First-principles data

We ran LDA on BaSrZr$_{2}$O$_{6}$ (Amm2) ((001) biaxial strain, ε$_{∥}$ = -1.5%, ε$_{⊥}$ = 0) and found that its mean distance to the nearest neighbour is 2.164 Å, its shortest distance from Zr to its first shell of neighbours is 2.012 Å and its longest distance from Zr to its first shell of neighbours is 2.079 Å.
In the lab, unstrained SrBiO3 (P21/c) shows a volume of 15.38 Å³/atom (diffraction). When SrBiO3 (P21/c) (+4.5% biaxial strain in the (001) plane) is calculated with r²SCAN, the volume is 16.5 Å³ per atom.
We ran PET-OMAD-S (machine-learned potential) on ScYN$_{2}$ (C2/m) (remark: without LO-TO splitting) and found that its top optical phonon is 612 cm⁻¹.
We ran MS2 on ordered Hf$_{0.5}$Zr$_{0.5}$N (P-3m1) (ordering with P-3m1 symmetry, 12% of pairs unlike) (remark: doubtful: it includes the strain energy of another functional's geometry) and found that its energy of formation is -1.83 eV per atom.
When YCo3 (R-3m) (-2.4% biaxial strain in the (0001) plane) is calculated with PBEsol, the calculated band gap is 0.00 eV.
We ran PBEsol on TiAg (Pm-3m) and found that its calculated band gap is 0.00 eV.
When CdS (F-43m) is measured, the band gap is 2.4 eV (sphalerite). We ran PBEsol+D3 on zinc-blende CdS and found that its calculated smallest direct gap is 0.955 eV.
When ordered W$_{0.25}$Mo$_{0.75}$Te$_{2}$ (P-6m2) (uniaxial ε_[0001] = +3%, ε$_{⊥}$ = 0) is calculated with rev-vdW-DF2, the mean distance to the nearest neighbour is 2.735 Å, the shortest distance from Mo to its first shell of neighbours is 2.734 Å and the longest distance from Mo to its first shell of neighbours is 2.734 Å.
When YOs4Sb12 (Im-3) is calculated with WC (remark: doubtful), the density of states within about 0.4 eV of the Fermi level is 0.338 states/eV per atom.
We ran SevenNet-l3i5 (machine-learned potential) on Sc$_{2}$InN$_{3}$ (I4/mmm) and found that its elastic constant C44 is 106.8 GPa, its Poisson's ratio (Hill average) is 0.256, its longitudinal speed of sound in a polycrystal is 7.622 km/s, its transverse speed of sound in a polycrystal is 4.366 km/s and its elastic Debye temperature is 630.3 K.
When BeZnO2 (P3m1) is calculated with PET-MAD-S 1.6 (machine-learned potential), the volume is 9.2 Å³ per atom.
When Zn$_{6}$SeTe$_{5}$ (P-3m1) is calculated with PBEsol+D3, the density of states within about 0.4 eV of the Fermi level is 0.354 states/eV per atom.